alpha-titanium was studied in PBE (remark: without LO-TO splitting), where its top optical phonon equals 178 cm⁻¹.

GeSi2N4 (space group Pm) (+3% biaxial strain in the (001) plane) was studied in PBEsol, where its mean electron mass equals 0.39 electron masses.

WTi3S3Se5 (space group Pm) was studied in PBEsol, where its density of states within about 0.4 eV of the Fermi level equals 0.496 states/eV per atom.

FeSi (iron monosilicide) (space group P6/mmm) was studied in PBE, where its density of states within about 0.2 eV of the Fermi level equals 0.715 states/eV per atom, its spin polarisation near the Fermi level equals -62.07 % and its largest spin moment on one atom equals 1.206 μB.

Within SevenNet-0+D3(BJ) (machine-learned potential), Bi4Se3Te3 (space group Pm) (+0.5% (001) biaxial strain) is found to have an energy relative to the unstrained cell of 0.208 meV/atom and a mean in-plane stress, positive in tension of 0.218 GPa.

Ba2O6SnZr (space group P4/mmm) (-2.4% (110) biaxial strain) was studied in SevenNet-0 (machine-learned potential), where its energy relative to the unstrained cell equals 17.12 meV/atom and its mean in-plane stress, positive in tension equals -7.930 GPa.

Within HSE06@PBE, B5GaN4P2 (space group Cm) is found to have a calculated band gap of 1.62 eV.

Within r2SCAN, TaNb2WO8 (space group Cmm2) is found to have a volume of 11.7 Å³ per atom.

Within PBEsol, rhombohedral germanium telluride is found to have an elastic constant C33 of 51.65 GPa, an elastic constant C44 of 35.90 GPa, a Poisson's ratio (Hill average) of 0.204, a longitudinal speed of sound in a polycrystal of 3.667 km/s, a transverse speed of sound in a polycrystal of 2.235 km/s and an elastic Debye temperature of 243.8 K. As measured, it has a Poisson's ratio of 0.27 (resonant ultrasound spectroscopy at room temperature), a longitudinal speed of sound of 3.3 km/s (polycrystal, resonant ultrasound spectroscopy), a transverse speed of sound of 1.959 km/s (rhombohedral, ceramic, 300 K, ultrasonic flaw detector) and a Debye temperature of 166 K (calorimetric, from liquid-helium-range heat capacity).

Within PBEsol, Sr2ScNbO6 (space group P4/mmm) is found to have an energy of formation of -3.19 eV per atom.

Within CHGNet 0.3.0 (machine-learned potential), a nanosheet of Hf2S2Se4Zr (remark: without LO-TO splitting) is found to have a top optical phonon of 260 cm⁻¹.

Within LAK, CoPd2Si6 (space group Immm) is found to have a density of states at the Fermi level of 0.142 states/eV per atom.

tetragonal lead titanate (+2.4% (001) biaxial strain) was studied in PBEsol, where its mean electronic relative permittivity equals 7.570 and its long-wavelength refractive index (mean over directions) equals 2.751. In the lab, unstrained PbTiO3 (P4mm) shows an electronic permittivity of 6.25. In the lab, unstrained PbTiO3 (tetragonal, P4mm) shows a refractive index of 2.75 (at 589 nm).

Within PBEsol, Ga2PAs (space group Pmn21) (+2% biaxial strain in the (001) plane) is found to have a volume of 21.8 Å³ per atom.

Within r²SCAN+rVV10, a nanosheet of S3SeZr2 (with the lattice vectors of Sn2S3Se) is found to have a mean electron mass of 0.50 electron masses.

Within TASK, wurtzite-stannite Cu2GeMnS4 (shear strain of +4.5% between the [001] and [100] directions) (remark: doubtful) is found to have a mean electron mass of 1.30 electron masses.

Within PBE, AlInO3 (space group R3m) ([0001] axis strained uniaxially by +0.8%) is found to have an energy relative to the unstrained cell of 0.474 meV/atom and a uniaxial stress, positive in tension of 1.864 GPa.

AuAl2Bi2 (space group C2/c) (+1% uniaxial strain along [001]) was studied in MACE-MPA-0 (machine-learned potential), where its energy relative to the unstrained cell equals 0.226 meV/atom and its uniaxial stress, positive in tension equals 0.299 GPa.

Within PBE+D3(BJ), I2P2SbTa (space group P-6m2) (pressurized to 1 GPa) is found to have a calculated band gap of 0.00 eV.

Within r2SCAN, carrollite (copper cobalt sulfide) (pressurized to 10 GPa) is found to have a volume of 14.0 Å³ per atom. Measurements on CuCo2S4 (Fd-3m) at ambient pressure find a volume of 15.14 Å³/atom (diffraction).

Within LDA, hexagonal GST-147 (space group P-3m1) ([0001] axis strained uniaxially by -0.5%) is found to have a calculated band gap of 0.00 eV. As measured, GeSb4Te7 (amorphous) has an optical gap of 0.5 eV (film, optical transmission).

Al2AsSb (space group R3m) was studied in AM05, where its calculated band gap equals 0.40 eV.

Within r2SCAN, F6NaVZn (space group P42nm) is found to have a net moment of 0.22 μB per atom.

Sn5S3Se7 (space group P3m1) (+3% biaxial strain in the (0001) plane) was studied in rev-vdW-DF2 (remark: doubtful: the gap is so narrow that the bands may be crossed or inverted), where its calculated smallest direct gap equals 0.161 eV.